Computed values

Within HSE, CoAlGe in P4/nmm, #129 (+1% biaxial strain parallel to (110)) is found to have a softest optical mode frequency at q = 0 (negative if unstable) of 141.8 cm^-1.

rock-salt HfN in Fm-3m (-0.8% uniaxial strain along [111]) was studied in HSE, where its calculated band gap equals 0.00 eV. Experiment gives unstrained HfN (Fm-3m) a band gap of 0 eV (a metal, no gap).

Within r²SCAN, Co4CdInGe4 in C2/m, #12 is found to have a density of states within about 0.4 eV of the Fermi energy of 0.683 states/eV per atom and a frequency of the highest optical mode at Γ in the computed cell of 319.9 cm^-1.

Within evGW@r²SCAN, GaAl3P2As2 in Pmm2 is found to have a calculated band gap of 2.27 eV.

GdNi4In in F-43m, #216 was studied in AM05+U, where its magnetic moment per atom equals 1.16 μB/atom. In experiments on it, the saturation moment per atom is 1.15 μB (powder, 2 K, SQUID magnetometry).

Within GGA-PBEsol, Y6Al2O in Fm-3m, #225 is found to have a vL (polycrystal) of 5.109 km s⁻¹, a speed of sound (shear waves, polycrystal) of 2.981 km s⁻¹ and a Debye temperature from elastic constants of 344.0 K.

NaAg2BiCl6 in R3 was studied in r²SCAN, where its calculated band gap equals 3.28 eV.

Within r²SCAN+rVV10+SOC, BaAs3 in C2/m (remark: doubtful: it includes the strain energy of another functional's geometry) is found to have a ΔEf of -0.79 eV/atom.

YMo2B6 in P6/mmm, #191 was studied in OFR2, where its ΔEf equals -0.42 eV/atom.

Sn3Si2C3 in Fmm2, #42 was studied in r²SCAN, where its ΔEf equals 0.62 eV/atom.

1T-SiTe2 in P-3m1 was studied in HSE06+D3(BJ), where its density of states within about 0.2 eV of the Fermi energy equals 0.307 states/eV per atom and its mean Fermi velocity ⟨vF⟩ equals 5.715 10⁵ m/s.

TiPdSi in P63mc was studied in HSE, where its ΔEf equals -0.84 eV/atom.

LaAg5F8 in I-4m2, #119 was studied in PET-MAD-S 1.6 (machine-learned potential), where its B0 equals 69 GPa.

Mg3Ga in Pm-3m, #221 was studied in GGA-PBEsol, where its volume equals 20.0 Å^3/atom.

MnCuAl2 in P4/mmm, #123 was studied in HSE, where its density of states within about 0.2 eV of the Fermi energy equals 0.254 states/eV per atom, its spin polarization P close to the Fermi level equals -28.46 % and its maximum site-projected spin moment equals 3.848 μB.

Within optB88-vdW, Co2PtNiAlSi in I212121, #24 (-0.5% biaxial strain parallel to (100)) is found to have a density of states within about 0.4 eV of the Fermi energy of 0.918 states/eV per atom.

CsNaSe in P4/nmm, #129 was studied in LDA, where its ΔEf equals -1.17 eV/atom.

Within GGA-PBEsol, RbAgCl2 in P4/nmm, #129 is found to have a volume of 28.6 Å^3/atom.

Within r²SCAN+SOC, BaAgInSn2 in Imm2 is found to have a density of states within about 0.2 eV of the Fermi energy of 0.305 states/eV per atom.

MoNi4 in R-3m was studied in r²SCAN (remark: doubtful), where its density of states within about 0.2 eV of the Fermi energy equals 1.250 states/eV per atom.

Mo3RuN4 in P-3m1, #164 was studied in LDA, where its volume equals 9.6 Å^3/atom.

Within BEEF-vdW, scandium orthoniobate in I41/a, #88 is found to have a volume of 11.4 Å^3/atom.

Within PBEsol+DMFT, In4Ni4BiSb3 in P-43m, #215 is found to have a largest persistent d-electron local moment in the paramagnet of 0.038 μB, a largest instantaneous d-shell magnetic moment of 0.938 μB and a quasiparticle mass enhancement of 1.173.

Within HSE, MgVO3 in Cmcm, #63 (uniaxial ε_[001] = -3%, ε⊥ = 0) is found to have a maximum site-projected spin moment of 0.778 μB, a strain energy of 10.21 meV atom⁻¹ and an axial stress under uniaxial loading (tensile positive) of -8.029 GPa.

Ga2AsSb in P3m1 was studied in GGA-PBEsol (remark: without LO-TO splitting), where its highest phonon wavenumber at q = 0 (without LO–TO splitting) equals 253 cm^-1.

CuTaSn in P63/mmc, #194 was studied in SCAN (remark: doubtful: it includes the strain energy of another functional's geometry), where its ΔEf equals 0.15 eV/atom.

Nb2ZnC in P63/mmc (+2% biaxial strain in the (10-10) plane) was studied in r²SCAN, where its lattice parameter c equals 13.91 angstrom, its density ρ equals 7.334 g cm⁻³, its average nearest-neighbor distance equals 2.353 angstrom, its minimum first-shell distance around C equals 2.170 angstrom, its d_max from C to its first coordination shell equals 2.192 angstrom and its strain component in the direction normal to (10-10) equals -1.406 %.

Au3AgZn4 in R-3m, #166 was studied in PET-OMat-S (machine-learned potential), where its B0 equals 102 GPa.

Within PET-OMAD-S (machine-learned potential), ordered In0.5Al0.5Sb in R3m, #160 (+0.75% biaxial strain parallel to (0001)) is found to have a volume of 32.1 Å^3/atom.

InGa2PAs2 in I-4m2, #119 was studied in GGA-PBEsol, where its calculated band gap equals 0.36 eV.

Pb4Cd2Se3Te3 in Cm, #8 was studied in HSE, where its ΔEf equals -0.50 eV/atom.

Within LDA, Cs2Mg2Au2SeS3 in Cm, #8 is found to have a calculated band gap of 2.09 eV.